Calculated properties

Formula  Space group  System  Theory  Remark  Result  experiment
K3SbS2Se2  Fmm2  -  PBEsol  -  shear sound speed (polycrystalline) 1.282 km/s; Debye temperature Θ_D from the average sound velocity 137.2 K  -
HfZrSn2Se4Te4  C2/m  -  r2SCAN+D3(BJ)  -  volume per atom 28 Å^3/atom  -
Ca2SnSe2S  Imm2  +2.25% (001) biaxial strain  r2SCAN  -  E_strain 8.366 meV/atom; average in-plane normal stress (+ tensile, − compressive) 2.243 GPa  -
CuTl2PS2  I-4m2  -  r2SCAN  -  volume per atom 24 Å^3/atom  -
YLu5WO12  P1  -  PBEsol  -  total (electronic + ionic) dielectric constant 24  -
Cu3BiS4  P-43m  -  PET-OMAD-S (machine-learned potential)  -  polycrystalline P-wave velocity 4.051 km/s; shear sound speed (polycrystalline) 1.469 km/s; Debye temperature Θ_D from the average sound velocity 183.9 K  -
SrO3  Aea2  sheared by +4.5% between the [100] and [010] axes  r2SCAN  -  calculated lowest direct bandgap 2.877 eV  -
Bi4TeSO12  C222  -  MACE-MPA-0+D3(BJ) (machine-learned potential)  doubtful: the cell is unstable against strain in DFT  polycrystalline shear modulus in the Voigt-Reuss-Hill approximation 33.49 GPa; VRH Young's modulus 92.53 GPa; Poisson's ratio ν_H in the Hill approximation 0.382; polycrystalline P-wave velocity 4.749 km/s; shear sound speed (polycrystalline) 2.077 km/s; Debye temperature Θ_D from the average sound velocity 288.9 K  -
NaRhF6  R-3  -  r2SCAN  without LO-TO splitting  ω_max(Γ) 642 1/cm  -
tetragonal magnesium dihydride  -  -  TM  -  volume per atom 10 Å^3/atom  volume 10.27 Å³/atom (diffraction)
1T-platinum disulphide  P-3m1  -3% (10-10) biaxial strain  SCAN+rVV10  -  E_strain 12.88 meV/atom; average in-plane normal stress (+ tensile, − compressive) -3.490 GPa  -
Li3MoS3F3  R3  -  HSE06  -  ρ 2.910 g/cm^3; average nearest-neighbor distance ⟨d_NN⟩ 2.056 Å; a 5.568 Å; c-axis length 17.21 Å; average distance from the S site to the atoms in its nearest-neighbour shell 2.137 Å  -